DFT results

According to HSE, Pt2NbGe2 (No. 139) has a lowest zone-center optical phonon frequency (negative if imaginary) of -60.82 1/cm.
At the PBEsol+SOC level, CoNi3Ge2 (No. 99) shows a DOS near E_F (about ±0.2 eV) of 0.674 states/eV per atom.
According to SG4, ε-Ti2N (No. 136) ((100) plane strained biaxially by -2.4%) has a calculated E_gap of 0.00 eV.
At the r²SCAN level, In2Ga5P5Sb2 (No. 160) (with the lattice vectors of In2Ga5As5Sb2) shows a mean nearest-neighbour distance of 2.493 Å and a ⟨d⟩ from the P site to its 4 NNs of 2.530 Å.
According to HSE, Sn3Pb3C4Ge2 (No. 25) (uniaxially strained by -3% along [100], zero transverse strain) has a calculated E_gap of 0.00 eV.
At the GGA-PBEsol level, HfWO5 (Pm) (remark: doubtful) shows a CBM effective mass of 0.93 m_e.
At the r²SCAN level, Zr4CuIn3 (No. 123) shows a DOS near E_F (about ±0.2 eV) of 0.560 states/eV per atom, a G_VRH of 49.31 GPa, a polycrystalline Young's modulus (Hill) of 127.8 GPa, a stiffness matrix element C11 of 165.2 GPa, a stiffness matrix element C12 of 64.63 GPa and a stiffness matrix element C13 of 82.39 GPa.
At the HSE06@PBE level, a two-dimensional structure of ordered In0.75Ga0.25Te (+1.5% uniaxial strain along the shortest lattice vector) shows a calculated E_g (direct) of 1.861 eV.
At the HSE level, Hg2CaGe (No. 225) (remark: doubtful: the cell is unstable against strain in DFT) shows a stiffness matrix element C11 of 48.72 GPa, a stiffness matrix element C12 of 48.68 GPa and a stiffness matrix element C44 of 13.30 GPa.
According to r²SCAN+SOC, Al2W2O7 (No. 12) (P = 2.5 GPa) has a mean atomic volume of 10.9 Å³/atom.
At the GGA-PBEsol level, OsPt6Ni (No. 123) shows a mean atomic volume of 14.3 Å³/atom.
According to vdW-DF-cx, rhombohedral perovskite LaCuO3 ((0001) plane strained biaxially by +1%) has a DOS near E_F (about ±0.2 eV) of 0.287 states/eV per atom, an energy relative to the unstrained structure of 1.966 meV per atom and a mean in-plane normal stress in the tension-positive convention of 2.560 GPa.
According to rSCAN, In3Ga2AlP6 (Pm) (+2.25% shear strain between [010] and [100]) has a calculated E_gap of 1.53 eV.
According to N12-SX, La3TaS7 (Cmcm) has a calculated E_gap of 2.13 eV.
According to BLYP+D3, ordered SrSe0.25Te0.75 (No. 65) (-1.2% uniaxial deformation along [100]) (remark: doubtful) has a CBM effective mass of 0.33 m_e.
At the PET-OMAD-S (machine-learned potential) level, hcp Cd shows a lowest zone-center optical phonon frequency (negative if imaginary) of 31.80 1/cm.
According to PET-OMat-S (machine-learned potential), FeCu2Au (R-3m) has a mean atomic volume of 13.8 Å³/atom.
When NpRu2Si2 (I4/mmm) is measured, the ordered moment is 1.5 μB (for Np). At the GGA-PBEsol level, NpRu2Si2 (No. 139) shows a stiffness matrix element C13 of 119.3 GPa, a stiffness matrix element C33 of 271.1 GPa, a stiffness matrix element C44 of 63.02 GPa, a maximum site-projected spin moment of 3.363 Bohr magnetons and a ν_H of 0.353.
At the HSE06@PBE level, SnSi3O8 (C2) shows a calculated E_g (direct) of 5.426 eV.
According to vdW-DF-cx, Ni4Cd3Al (No. 139) (with the lattice vectors of Pd4Cd3Al) has a calculated E_gap of 0.00 eV.
At the r²SCAN+rVV10 level, Zr3TiO8 (P-43m) (at 2.5 GPa) (remark: doubtful) shows a CBM effective mass of 2.01 m_e.
At the GGA-PBEsol level, IrCo5 (P-62m) (+3.6% shear strain between [1-100] and [0001]) shows a DOS near E_F (about ±0.2 eV) of 1.230 states/eV per atom, a DOS spin polarization near E_F of -8.50 %, a maximum site-projected spin moment of 1.652 Bohr magnetons, an energy relative to the unstrained structure of 5.130 meV per atom and a shear stress component of 4.085 GPa.
At the r²SCAN level, NbMoCo4 (No. 216) (with the lattice vectors of MnNbCo4) shows a mean nearest-neighbour distance of 2.489 Å and a ⟨d⟩ from the Mo site to its 16 NNs of 2.796 Å.
At the r²SCAN level, Sc2MnNi (No. 123) shows a mean atomic volume of 17.3 Å³/atom.